PET-OMat-S (machine-learned potential) run on ordered BaHg₀.₅Mg₀.₅O₂ (P4/mmm) (remark: without LO-TO splitting) finished: highest zone-center phonon frequency = 607 cm-1
SevenNet-l3i5 (machine-learned potential) run on ZrSnSe₄ (P-4m2) (remark: without LO-TO splitting) finished: highest zone-center phonon frequency = 192 cm-1
DFT (PBEsol) run on LaFe₅ (P6/mmm) (remark: without LO-TO splitting) finished: highest zone-center phonon frequency = 298 cm-1
PBE+D3(BJ) run on ordered AlSe₀.₇₅S₀.₂₅ (P3m1), using the Ga₄Se₃S cell parameters (remark: without LO-TO splitting) finished: highest zone-center phonon frequency = 467 cm-1
MACE-MPA-0 (machine-learned potential) run on ordered Ta₀.₅Nb₀.₅C (R-3m), uniaxial [0001] strain of +0.75% (remark: without LO-TO splitting) finished: highest zone-center phonon frequency = 669 cm-1
rigid-ion Morse (force field) run on Mg₂TiSiO₆ (Cm) (remark: without LO-TO splitting) finished: highest zone-center phonon frequency = 881 cm-1
PBE+D3(BJ) run on TeSe (P3₂21), +1.6% biaxial strain in (0001), no Poisson relaxation (remark: without LO-TO splitting) finished: highest zone-center phonon frequency = 170 cm-1
PET-OMat-S+D3(BJ) (machine-learned potential) run on ordered SnTiS₃.₅Se₀.₅ (P3m1) (remark: without LO-TO splitting) finished: highest zone-center phonon frequency = 371 cm-1
DFT (PBE) run on rock-salt strontium telluride (Fm-3m) (remark: without LO-TO splitting) finished: highest zone-center phonon frequency = 111 cm-1
vdW-DF2 run on ZrS2 (P-3m1) (remark: without LO-TO splitting) finished: highest zone-center phonon frequency = 305 cm-1; vs experiment: highest zone-centre phonon = 335 cm⁻¹ (Raman at room temperature)
PBE+D3(BJ) run on indium monosulfide (P6₃/mmc) (remark: without LO-TO splitting) finished: highest zone-center phonon frequency = 289 cm-1; vs experiment: InS (Pnnm): highest zone-centre phonon = 317.6 cm⁻¹ (single crystal, 300 K, Raman scattering)
PET-OMAD-S (machine-learned potential) run on Al₂NP (P3m1), under biaxial strain of -2% in the (11-20) plane (remark: without LO-TO splitting) finished: highest zone-center phonon frequency = 671 cm-1
MACE-MPA-0 (machine-learned potential) run on SrPbHfTiO₆ (Pmmm) (remark: without LO-TO splitting) finished: highest zone-center phonon frequency = 772 cm-1
rev-vdW-DF2 run on GePbC₂ (P3m1) (remark: without LO-TO splitting) finished: highest zone-center phonon frequency = 602 cm-1
rVV10 run on SnPtS₄ (P-3m1), using the SnPtSe₄ cell parameters (remark: without LO-TO splitting) finished: highest zone-center phonon frequency = 294 cm-1
DFT (PBE) run on gray antimony (Sb), under biaxial strain of -2% in the (0001) plane (remark: without LO-TO splitting) finished: highest zone-center phonon frequency = 147 cm-1; vs experiment: unstrained Sb (R-3m): highest zone-centre phonon = 150.8 cm⁻¹ (single crystal, 290 K, femtosecond pump-probe reflectivity)
PET-OMat-S (machine-learned potential) run on perovskite-type Mn₄C (Pm-3m) (remark: without LO-TO splitting) finished: highest zone-center phonon frequency = 742 cm-1
PET-OMat-S (machine-learned potential) run on Ru₂Ni₂Cu₃Al₇ (P4mm) (remark: without LO-TO splitting) finished: highest zone-center phonon frequency = 396 cm-1
EAM (force field) run on hcp ruthenium, -3.6% biaxial strain in (11-20), no Poisson relaxation (remark: without LO-TO splitting) finished: highest zone-center phonon frequency = 286 cm-1
PET-OMat-S (machine-learned potential) run on Mn₂PdNiSb₂ (P-62m) (remark: without LO-TO splitting) finished: highest zone-center phonon frequency = 223 cm-1
SevenNet-0 (machine-learned potential) run on In₃PAs₂ (Imm2) (remark: without LO-TO splitting) finished: highest zone-center phonon frequency = 287 cm-1
rigid-ion Morse (force field) run on Ba₃ZrSn₂O₉ (P4/mmm) (remark: without LO-TO splitting) finished: highest zone-center phonon frequency = 863 cm-1
DFT (PBEsol) run on 2H-germanium, uniaxial [11-20] strain of -0.5% (remark: without LO-TO splitting) finished: highest zone-center phonon frequency = 291 cm-1; vs experiment: unstrained Ge (4-layer polytype, P63/mmc): highest zone-centre phonon = 299 cm⁻¹ (powder, Raman)
vdW-DF run on tetragonal strontium hafnate (I4/mcm) (remark: without LO-TO splitting) finished: highest zone-center phonon frequency = 786 cm-1
PET-OMat-S (machine-learned potential) run on ordered GeS₀.₅Se₀.₅, 2D slab, ε_biax = +0.5% in plane (remark: doubtful: it relaxed to a cell whose proportions differ from the given one's by over 8%; without LO-TO splitting) finished: highest zone-center phonon frequency = 302 cm-1
DFT (PBE) run on K2BrI (P4/mmm) (remark: without LO-TO splitting) finished: highest zone-center phonon frequency = 132 cm-1
DFT (PBEsol) run on NaBiZr₂O₆ (R3), under biaxial strain of +1% in the (10-10) plane (remark: without LO-TO splitting) finished: highest zone-center phonon frequency = 755 cm-1
GFN1-xTB (tight binding) run on B20 cobalt monosilicide (P2₁3), shear strain of +1.5% between the [001] and [110] directions (remark: without LO-TO splitting) finished: highest zone-center phonon frequency = 415 cm-1; vs experiment: unstrained CoSi (B20 cubic, P213): highest zone-centre phonon = 423.4 cm⁻¹ (single crystal, 40 K, inelastic neutron scattering)
SevenNet-0 (machine-learned potential) run on Y₂VCrO₆ (P4/mmm) (remark: without LO-TO splitting) finished: highest zone-center phonon frequency = 750 cm-1
MACE-MPA-0 (machine-learned potential) run on Li₄Rh₂HgPb (R3m) (remark: without LO-TO splitting) finished: highest zone-center phonon frequency = 357 cm-1
SevenNet-0 (machine-learned potential) run on lanthanum scandate (P3m1) (remark: without LO-TO splitting) finished: highest zone-center phonon frequency = 589 cm-1
PET-OMat-S+D3(BJ) (machine-learned potential) run on MoSTe (R3m), under biaxial strain of +3.6% in the (0001) plane (remark: without LO-TO splitting) finished: highest zone-center phonon frequency = 399 cm-1